crystal  space group  system  functional  remark  result  expt.
Cu2MnAl Heusler alloy  Fm-3m, No. 225  -  LAK  -  lattice parameter a 6.002 Å  a = 5.937 Å (L2_1 Heusler)
perovskite KNiF3  Pm-3m  -  optB88-vdW  in its own antiferromagnetic order  net magnetic moment μ 0.0 μB per atom  -
fergusonite LaNbO4  C2/c  -  r2SCAN+D4  -  lattice parameter a 7.364 Å; cell length b 11.511 Å; length of lattice vector c 5.217 Å; lattice parameter β 131.25 degrees  a = 7.358, b = 11.538, c = 5.213 Å (single crystal, single-crystal X-ray diffraction, on the paper's own axes)
HfPtSn  F-43m, No. 216  -  HSE06+D3  -  formation energy from the elements -1.2 eV atom⁻¹  -
HgCr2Se4  Fd-3m  -  OFR2  -  lattice parameter a 10.714 Å  a = 10.753 Å (spinel, 298 K)
spinel Fe2GeO4  -  -  r2SCAN0  -  lattice parameter a 8.375 Å  a = 8.414 Å (295 K, synchrotron X-ray powder diffraction)
hexagonal LuMnO3  P6_3cm, No. 185  -  optB88-vdW  -  C33 343 GPa; C44 95.4 GPa; C66 55.1 GPa  -
LuCd4O(BO3)3  Cm, No. 8  -  DFT-LDA  -  lattice parameter a 7.805 Å; cell length b 15.479 Å; length of lattice vector c 3.389 Å; lattice parameter β 99.40 degrees  -
AuTeI  P2_1/c, No. 14  -  r2SCAN meta-GGA  -  calculated direct gap Eg^dir 1.16 eV  optical gap 0.9 eV (approximate value, spectral reflectance)
rutile-type CoF2  -  -  r2SCANh  -  calculated direct gap Eg^dir 3.75 eV  -
SrHI3O9  P2_1/c, No. 14  -  HSEsol  -  calculated direct gap Eg^dir 4.62 eV  -
Ag2MoO4  Fd-3m  -  r2SCAN0  the highest polar mode's  νTO(Γ) 819 cm-1  -
zero-dimensional perovskite Cs4PbBr6  R-3c  on the r2SCAN+rVV10 structure  CAM-B3LYP  -  calculated direct gap Eg^dir 7.44 eV  optical gap 3.6 eV (powder, 295 K, diffuse reflectance)
RbBiGeS4  P21/c  -  r2SCAN+D4  -  lattice parameter a 6.600 Å; cell length b 6.823 Å; length of lattice vector c 17.890 Å; lattice parameter β 108.18 degrees  -
LiIn  Fd-3m  -  r2SCAN meta-GGA  -  C33 49.3 GPa; C44 37.5 GPa; C66 37.5 GPa  C44 26.66 GPa (single crystal, 293 K, ultrasonic)
Cs2CuNbSe4  Fddd, No. 70  -  DFT (PBEsol)  -  mean atomic volume 33 Å^3/atom  volume 33.39 Å³/atom (293 K, diffraction)